According to PBE+D3, a neutral O interstitial in MgZn3O4 (P3m1) (32-atom cell, from the pure elements) (remark: doubtful: it includes the strain energy of another functional's geometry) has a formation energy of 1.72 eV.
At the DFT-PBE level, the point defect V_Sr× in Sr-Cu compound SrCu₅ (P6/mmm, no. 191) (under +3% of biaxial strain in the (0001) plane, 36-atom cell) shows a density of states within about 0.4 eV of the Fermi level of 0.375 states/eV per atom.
According to MACE-MPA-0 (machine-learned potential), CaCdC2O6 (P21/c) has an elastic Debye temperature of 398.6 K.
According to DFT-r2SCAN, the monoclinic AgO(001) surface (10.7 Å film) has an ionization potential of 5.89 eV.
At the DFT-r2SCAN level, the point defect Sb_Ti in hafnium zirconium titanium oxide (HfZr₂TiO₈) (I-4, no. 82) (1 in 4) shows a theoretical widest gap near the Fermi level of 2.591 eV and a theoretical gap between filled and empty levels of 0.386 eV.
According to DFT-r2SCAN, the point defect Siᵢ× in GeSi₄ (C2, no. 5) (30-atom cell, Ge-rich) (remark: doubtful: it includes the strain energy of another functional's geometry) has a formation energy of 4.48 eV.
According to DFT-PBEsol, the (010) surface plane of aluminum niobium oxide (AlNbO₄) (Pbcn, no. 60) (5.6 Å film) has an electron affinity of 3.55 eV.
According to DFT-PBE, the point defect Ge_C× (site 5 of 5) in GeSi₄C₅ (Cm, no. 8) (30-atom cell) has a mean outward shift of the defect site's first shell of neighbours of 0.279 Å and a largest shift of a host atom of 0.284 Å.
According to DFT-PBEsol, the point defect V_Ge× in Sn₂GeSeTe₂ (P3m1, no. 156) (24-atom cell) has a theoretical gap between filled and empty levels of 0.000 eV.
According to DFT-r2SCAN, silver bismuth iodide (AgBiI₄) (Imma, no. 74) has a volume of 40.2 Å³/atom.
At the DFT-PBE level, the L10 MnGa(110) surface (P4/mmm, no. 123) (11.3 Å film) shows a theoretical band gap of 0.00 eV.
At the rev-vdW-DF2 level, the point defect V_Si× (site 7 of 7) in W₃MoGeSi₇ (Cm, no. 8) (36-atom cell, from the pure elements) (remark: doubtful: it includes the strain energy of another functional's geometry) shows a formation energy of 2.45 eV.
According to DFT (LDA), the Rb-K-Ba compound RbKBa₆ (P-6m2, no. 187) has a density of states within about 0.4 eV of the Fermi level of 1.144 states/eV per atom.
According to PET-OMat-S (machine-learned potential), the (110) surface plane of hafnium tantalum carbide (HfTaC₂) (P4/mmm, no. 123) (6.8 Å film) has a surface energy of 1.47 J/m2.
At the DFT (LDA) level, the (11-20) surface plane of lithium niobium sulfide (LiNbS₃) (R3c, no. 161) (9.5 Å film) shows an electron affinity of 5.37 eV.
According to revTPSS, the point defect Nᵢ× in Ti₅SiN₈ (I-4, no. 82) (28-atom cell) has a largest spin moment on one atom of 0.206 μB.
According to PBE+D3(BJ), WMoS₂Se₂ (Cm, no. 8) has a lattice constant a of 12.59 Å, a lattice constant b of 3.215 Å, a lattice constant c of 5.571 Å, a density of 7.484 g/cm³, a mean distance to the nearest neighbour of 2.444 Å and a β of the conventional cell of 99.13 °.
At the PBE+D3(BJ) level, the Al₂NP(11-20) surface (R3m, no. 160) (8.6 Å film) (remark: doubtful: it includes the strain energy of another functional's geometry) shows a surface energy of 0.74 J/m2.
According to DFT-r2SCAN, the (100) surface of Pb4S2SeTe (C2/m) (7.0 Å film) has an electron affinity of 4.69 eV.
According to MACE-MPA-0 (machine-learned potential), α-cristobalite SiO₂ (P4₃2₁2, no. 96) has a volume of 15.5 Å³/atom. In the lab, it shows a volume of 14.40 Å³/atom (338 K, diffraction).
According to DFT (LDA), potassium gallium fluoride (KGaF₄) (I-4m2, no. 119) (remark: doubtful: the result may owe much to the strain of another method's geometry) has a theoretical band gap of 4.67 eV.
At the LAK level, the point defect V_Sb× (site 2 of 2) in In₄PSb₃ (Pmm2, no. 25) (32-atom cell) (remark: doubtful: the moment doesn't fit the electron count, so bands are partly filled on this k-mesh) shows a net spin moment of the cell of 0.750 μB and a largest spin moment on one atom of 0.098 μB.
According to revPBE, the point defect Ga_Cd (site 1 of 2) in cadmium zinc sulfide (Cd₂Zn₃S₅) (Cm, no. 8) (1 in 6) (remark: doubtful: the moment doesn't fit the electron count, so bands are partly filled on this k-mesh) has a net spin moment of the cell of 0.778 μB and a largest spin moment on one atom of 0.211 μB.
According to DFT-PBEsol, the (11-20) surface plane of niobium vanadium nitride (Nb₃VN₄) (P-6m2, no. 187) (4.4 Å film) has a density of states within about 0.2 eV of the Fermi level of 0.738 states/eV per atom.
At the PBE0@PBE level, the (010) surface plane of hafnium zirconium oxide (HfZrO₄) (Pmmn, no. 59) (3.6 Å film) shows an electron affinity of 1.41 eV.
According to DFT-r2SCAN, ZrAsPS₆ (Pm, no. 6) has a volume of 26.2 Å³/atom.
According to DFT-PBE, the scheelite-type CaZnF₄(001) surface (11.2 Å film) has an electron affinity of 3.38 eV.
According to PET-MAD-S 1.6 (machine-learned potential), ScInAlN3 (P3m1) (remark: without LO-TO splitting) has a highest zone-center phonon of 714 cm-1.
According to DFT (LDA), the C49 TiSi₂(001) surface (Cmcm, no. 63) (9.0 Å film) has a work function of 4.72 eV. Experiment gives TiSi2 (Fddd) a work function of 4 eV.
At the DFT-PBEsol level, Fe substituting for Ru in LaRuSi (P4/nmm) (1 in 8) shows a lattice constant a of 4.193 Å, a lattice constant c of 7.018 Å, a mean distance from the doped site to its 4 nearest neighbours of 2.346 Å and a change in volume per atom of -0.891 %.
According to PBE+D3(BJ), the point defect Bi_Ge in GeSi₂O₆ (C2, no. 5) (1 in 4) has a theoretical widest gap near the Fermi level of 2.895 eV and a theoretical gap between filled and empty levels of 0.612 eV.
At the MACE-MPA-0+D3(BJ) (machine-learned potential) level, Hf₂ZrS₄Se₂ (C2/m, no. 12) shows a volume of 22.5 Å³/atom.